Computed values

Calculations on RbTl4Br5 [R-3m] with r2SCAN+rVV10 yield a V/N of 31.3 Å³/atom. With r²SCAN, we obtain for NaBO2 (sodium metaborate) [Pna21] a V/N of 8.5 Å³/atom. In the lab, NaBO2 (R-3c) shows a volume of 11.08 Å³/atom (diffraction). With r²SCAN, we obtain for Li8V2O9 [P-1] a V/N of 10.4 Å³/atom. With r2SCAN+rVV10, we obtain for K5CuO2S [P4/mmm] a V/N of 25.9 Å³/atom. Calculations on YAuPb [F-43m] with r²SCAN yield a V/N of 26.2 Å³/atom. Experimentally, it has a volume of 25.39 Å³/atom (diffraction). Calculations on PrAgGe [P63mc] with GGA-PBE yield a V/N of 23.5 Å³/atom. With HSE, we obtain for LiY2CuSe4 [Pm] a V/N of 24.1 Å³/atom. With r2SCAN+rVV10, we obtain for LiCuO [P42/ncm] a V/N of 9.9 Å³/atom. In experiments on LiCuO (I4/mmm), the volume is 11.50 Å³/atom (diffraction).